DFT results

Q: What does r²SCAN give for TaCsF6 (R-3)?
A: The average volume per atom is 18.1 Å³ per atom.

Q: What does r²SCAN give for Ir3DyB2 (P6/mmm)?
A: The average volume per atom is 13.3 Å³ per atom.

Experimentally, PNCl2 (Pnma) has a volume of 22.48 Å³/atom (120 K, diffraction).
Q: What does r2SCAN+D4 give for PNCl2 (I-42d)?
A: The average volume per atom is 22.8 Å³ per atom.

Task: estimate the r2SCAN+rVV10 result for GaCdSbTe (R3m).
Answer: average volume per atom 31.3 Å³ per atom

Task: estimate the r2SCAN+rVV10 result for La2TeI2 (P-3m1).
Answer: average volume per atom 38.7 Å³ per atom

Task: estimate the GGA-PBEsol result for TaBaO2N (Pmc2_1).
Answer: average volume per atom 13.8 Å³ per atom

Task: estimate the GGA-PBEsol result for ScAlTe (P4/nmm).
Answer: average volume per atom 21.9 Å³ per atom

Q: What does r²SCAN give for LaLiSbAs (P4/nmm)?
A: The average volume per atom is 24.1 Å³ per atom.

Q: What does r²SCAN give for Hg4Ca3Po (P-3m1)?
A: The average volume per atom is 28.6 Å³ per atom.

As measured, LiH (Fm-3m) has a volume of 8.16 Å³/atom (diffraction).
Q: What does r²SCAN give for LiH (P6_3/mmc)?
A: The average volume per atom is 8.2 Å³ per atom.

Q: What does r2SCAN+rVV10 give for Ir2SnAsSe2 (Pm)?
A: The average volume per atom is 19.5 Å³ per atom.

Q: What does r²SCAN give for Ta2TiO7 (Cm)?
A: The average volume per atom is 13.3 Å³ per atom.

Task: estimate the r²SCAN result for LiGeAsTe (Pca2_1).
Answer: average volume per atom 26.4 Å³ per atom

Task: estimate the r2SCAN+rVV10 result for Ni2SrLi2N2 (Cmmm).
Answer: average volume per atom 13.1 Å³ per atom

Task: estimate the r2SCAN+rVV10 result for ScSnCl4F (C2).
Answer: average volume per atom 23.8 Å³ per atom

Task: estimate the r²SCAN result for CuNi3MgCe (R3m).
Answer: average volume per atom 14.4 Å³ per atom

Task: estimate the HSE06 result for CuCa3Na2Sb3 (Amm2).
Answer: average volume per atom 26.9 Å³ per atom

Q: What does r2SCAN+rVV10 give for La2C2I (C2/m)?
A: The average volume per atom is 23.9 Å³ per atom.

Task: estimate the r2SCAN+rVV10 result for In2MgTe3 (I4/mmm).
Answer: average volume per atom 28.7 Å³ per atom

Q: What does r²SCAN give for Zn2Cu2Y5Ca (P4/mmm)?
A: The average volume per atom is 24.7 Å³ per atom.

Q: What does r²SCAN give for Li4PdF2 (P3m1)?
A: The average volume per atom is 11.2 Å³ per atom.

Task: estimate the r²SCAN result for AgPbF (F-43m).
Answer: average volume per atom 20.6 Å³ per atom

Q: What does r2SCAN+D4 give for Bi2YLi3Se2S4 (P-3m1)?
A: The average volume per atom is 21.7 Å³ per atom.

Task: estimate the r2SCAN+rVV10 result for HfRb2As2 (Ibam).
Answer: average volume per atom 35.6 Å³ per atom

Task: estimate the r²SCAN result for KNaBeH4 (P63).
Answer: average volume per atom 13.9 Å³ per atom

Q: What does r²SCAN give for Ga3LiSb2Se2 (P-4m2)?
A: The average volume per atom is 26.2 Å³ per atom.

Q: What does r²SCAN give for CuNd3GeO7 (P6_3)?
A: The average volume per atom is 13.3 Å³ per atom.

Measurements on GaO2H (Pnma) find a volume of 8.19 Å³/atom (diffraction).
Task: estimate the r²SCAN result for β-GaO2H.
Answer: average volume per atom 7.9 Å³ per atom

Task: estimate the r²SCAN result for ZnCd2O3 (Cmc2_1).
Answer: average volume per atom 14.6 Å³ per atom

Experiment gives SrZnF4 (I41/a) a volume of 14.42 Å³/atom (diffraction).
Task: estimate the r²SCAN result for SrZnF4 (Cmc21).
Answer: average volume per atom 13.7 Å³ per atom

Q: What does r²SCAN give for Pd5MgAs (P4/mmm)?
A: The average volume per atom is 15.7 Å³ per atom.

Task: estimate the r2SCAN+rVV10 result for CuSi2P3 (Cc).
Answer: average volume per atom 17.7 Å³ per atom